PBEsol run on Zr4Te5S (C2/m), +3% biaxial strain in the (010) plane, other dimensions held (remark: doubtful) finished: N(E) within ~0.2 eV of EF = 0.361 states/eV per atom
HSE06 run on BaSrIrMg (R3m) finished: N(E) within ~0.2 eV of EF = 0.638 states/eV per atom
LDA run on CaAg2Si2 (I4/mmm), +2.4% biaxial strain in the (100) plane finished: N(E) within ~0.2 eV of EF = 0.299 states/eV per atom
PBEsol run on BaCa2Cd (Cmcm) finished: N(E) within ~0.2 eV of EF = 1.174 states/eV per atom, Hill-averaged shear modulus GH = 8.53 GPa, E_VRH = 22.30 GPa, Poisson's ratio (Voigt–Reuss–Hill average) = 0.307, polycrystalline longitudinal sound velocity = 2.950 km s⁻¹, S-wave velocity of the polycrystalline material = 1.556 km s⁻¹
HSE12 run on LaCu2Ga2 (P4/nmm), on the lattice of SrCu2Ga2 finished: N(E) within ~0.2 eV of EF = 0.466 states/eV per atom
WC+SOC run on VIr4Pd3 (I4/mmm) finished: N(E) within ~0.2 eV of EF = 0.934 states/eV per atom
BEEF-vdW run on Sr2HfIrO6 (C2/m) finished: N(E) within ~0.2 eV of EF = 0.421 states/eV per atom, DOS spin polarization near EF = -63.39 %, maximum local spin moment = 0.601 Bohr magnetons
LDA run on TiNi4Al5 (P4/mmm), -2% biaxial strain in the (001) plane finished: N(E) within ~0.2 eV of EF = 0.507 states/eV per atom
optB88-vdW run on A15 Nb3Au, +1.5% uniaxial strain along [001], other dimensions held finished: N(E) within ~0.2 eV of EF = 1.482 states/eV per atom
HSE06 run on Hf4BO3 (Pm-3m), on the lattice of Hf4BN3 finished: N(E) within ~0.2 eV of EF = 0.333 states/eV per atom
PBEsol run on Mn2Co3Si (P-3m1) finished: N(E) within ~0.2 eV of EF = 0.324 states/eV per atom, DOS spin polarization near EF = 97.88 %, maximum local spin moment = 2.871 Bohr magnetons
r²SCAN run on EuZnBi (P63/mmc) finished: N(E) within ~0.2 eV of EF = 0.537 states/eV per atom, DOS spin polarization near EF = 34.92 %, maximum local spin moment = 6.590 Bohr magnetons
BEEF-vdW run on BaAgIn6 (P4/mmm) finished: N(E) within ~0.2 eV of EF = 0.306 states/eV per atom
r²SCAN run on CuMn2Se4 (C2/m) finished: N(E) within ~0.2 eV of EF = 0.378 states/eV per atom, DOS spin polarization near EF = 92.48 %, maximum local spin moment = 3.886 Bohr magnetons
LDA run on CrNi3 (Pmmm), +0.5% biaxial strain in the (001) plane finished: N(E) within ~0.2 eV of EF = 1.255 states/eV per atom, mean magnitude of the group velocity on the Fermi surface = 2.550 10⁵ m/s, maximum local spin moment = 0.001 Bohr magnetons, strain energy Es = 0.921 meV per atom, average in-plane stress (tensile positive) = 2.854 GPa
vdW-DF-C09 run on SbGaSeTe2 (R3m), at 1 GPa finished: N(E) within ~0.2 eV of EF = 0.185 states/eV per atom
r²SCAN run on CaMgPd2Si2 (P-3m1) finished: N(E) within ~0.2 eV of EF = 0.390 states/eV per atom
vdW-DF-C09 run on MgZr4N5 (Immm), -1.5% biaxial strain in the (001) plane finished: N(E) within ~0.2 eV of EF = 0.241 states/eV per atom
PBEsol+SOC run on Fe3Sn (P63/mmc), +1% uniaxial strain along [1-100] finished: N(E) within ~0.2 eV of EF = 0.662 states/eV per atom, maximum local spin moment = 2.222 Bohr magnetons, largest orbital moment magnitude on any atom = 0.059 Bohr magnetons [lab value: unstrained Fe3Sn (P63/mmc): ordered moment 2.2 μB (for Fe, saturation magnetisation)]
vdW-DF3-opt1 run on CaVCrB6 (Imm2) finished: N(E) within ~0.2 eV of EF = 0.389 states/eV per atom
HSE06 run on Ni3Co4Pt3 (P3m1) finished: N(E) within ~0.2 eV of EF = 0.361 states/eV per atom, DOS spin polarization near EF = -31.57 %, maximum local spin moment = 2.244 Bohr magnetons
optB86b-vdW run on AsS2 (R-3m) finished: N(E) within ~0.2 eV of EF = 0.552 states/eV per atom
LDA run on Ti3TeSe (Cmcm), on the lattice of V3TeSe (remark: doubtful) finished: N(E) within ~0.2 eV of EF = 0.610 states/eV per atom
rev-vdW-DF2 run on Cu4TeSe5 (I4/m) finished: N(E) within ~0.2 eV of EF = 0.514 states/eV per atom
HSEsol run on FeCo2Ni2 (R3m), -0.75% biaxial strain in the (0001) plane (remark: doubtful: the run may have ended in a false, metastable or unconverged electronic or spin state) finished: N(E) within ~0.2 eV of EF = 0.464 states/eV per atom, DOS spin polarization near EF = -57.82 %, maximum local spin moment = 3.047 Bohr magnetons
r²SCAN run on In2Ga2N3As (P3m1), +0.8% uniaxial strain along [0001] finished: N(E) within ~0.2 eV of EF = 0.076 states/eV per atom, strain energy Es = 0.658 meV per atom, uniaxial stress (tension positive) = 1.506 GPa
MN12-L run on Ta2Nb2CN3 (Cm) finished: N(E) within ~0.2 eV of EF = 0.305 states/eV per atom
BEEF-vdW run on Pb2CaNAs (P4/mmm) finished: N(E) within ~0.2 eV of EF = 0.378 states/eV per atom
WC run on Au6In2Bi (C2/m) (remark: doubtful: it relaxed to a cell whose proportions differ from the given one's by over 8%) finished: N(E) within ~0.2 eV of EF = 0.361 states/eV per atom
r²SCAN run on Co4CuAl5 (R-3m), +1% biaxial strain in the (0001) plane finished: N(E) within ~0.2 eV of EF = 0.584 states/eV per atom, strain energy Es = 3.002 meV per atom, average in-plane stress (tensile positive) = 4.091 GPa
HSE12s run on Co4NiPt4Cu (Cm), at 3 GPa finished: N(E) within ~0.2 eV of EF = 0.320 states/eV per atom, DOS spin polarization near EF = -21.13 %, maximum local spin moment = 2.499 Bohr magnetons
r²SCAN run on NiIrCu6 (P4/mmm), -1% biaxial strain in the (001) plane finished: N(E) within ~0.2 eV of EF = 0.717 states/eV per atom, strain energy Es = 0.740 meV per atom, average in-plane stress (tensile positive) = -0.743 GPa